Computed values

Measurements on Nd2Te3 (phase not stated) find a band gap of 0.8 eV. Calculations on Nd2Te3 (neodymium telluride) [Pnma] (based on the r²SCAN-rVV10 crystal structure) with CAM-B3LYP (remark: 4f levels left out) yield a calculated energy band gap of 2.8 eV.

As measured, NbO2 (I41/a) has a formation enthalpy of -194 kcal/mol (298 K). Calculations on distorted-rutile NbO2 [I4_1/a] with MS2 yield a heat of formation of -2.6 eV per atom.

Calculations on Ba1 I4 O12 Pd1 [P1] with GGA-PBEsol yield a heat of formation of -0.8 eV per atom.

In the lab, ZnGeP2 (I-42d) shows a formation enthalpy of -96.7 kJ/mol. With GGA-PBEsol, we obtain for chalcopyrite ZnGeP2 [I-42d] a heat of formation of -0.2 eV per atom.

When HoCoO3 (Pnma) is measured, the volume is 10.27 Å³/atom (diffraction). With r²SCAN, we obtain for HoCoO3 (holmium cobalt oxide) [Pnma] an average volume per atom of 10 Å³ per atom.

As measured, MoI2 (Cmce) has a = 15.803, b = 12.562, c = 12.562 Å (diffraction, on the paper's own axes). With rev-vdW-DF2, we obtain for MoI2 (molybdenum iodide) [Cmce] a cell length a of 15.805 Å, a cell length b of 12.608 Å and a c of 12.602 Å.

Experiment gives As1 Cu1 Pb1 S3 (Pmn21) a volume of 22.49 Å³/atom (diffraction). With revPBE+D3, we obtain for As1 Cu1 Pb1 S3 [Pmn2_1] an average volume per atom of 21 Å³ per atom.

In experiments on SrTa2O6 (Pnma), the band gap is 4.4 eV (orthorhombic). Calculations on alpha-SrTa2O6 (geometry optimized with r2SCAN) with HISS yield a calculated smallest direct band-gap energy Eg,dir of 5.66 eV.

In experiments on CuCl (F-43m), the electronic permittivity is 3.7. With GGA-PBEsol, we obtain for zinc-blende CuCl [F-43m] an ε∞ of 5.59.

As measured, Na2O (Fm-3m) has a = 5.55 Å (fluorite, X-ray diffraction). Calculations on antifluorite Na2O with vdW-DF-cx yield a cell length a of 5.577 Å.

With r2SCAN+D3, we obtain for tetragonal CsO2 [I4/mmm] a spin moment per O atom of 0.31 μB.

Experimentally, Fe4O5 (Cmcm) has a volume of 9.94 Å³/atom (diffraction). Calculations on Fe4O5 (iron oxide) [Cmcm] with rev-vdW-DF2 yield an average volume per atom of 10 Å³ per atom.

In experiments on Mo (Im-3m), the volume is 15.57 Å³/atom (diffraction). With RPBE, we obtain for body-centered cubic Mo an average volume per atom of 16 Å³ per atom.

Calculations on cubic perovskite TlMnCl3 with SCAN (remark: in its own antiferromagnetic order) yield a net spin moment of 0.0 μB/atom.

Experimentally, LaPO4 (P21/c) has an optical gap of 8.0 eV (host exciton creation energy near 10 K). Calculations on monazite LaPO4 with r2SCAN0 yield a calculated smallest direct band-gap energy Eg,dir of 8.85 eV.

With r2SCANh, we obtain for the Y-Fe compound YFe3 [R-3m] a heat of formation of 0.1 eV per atom.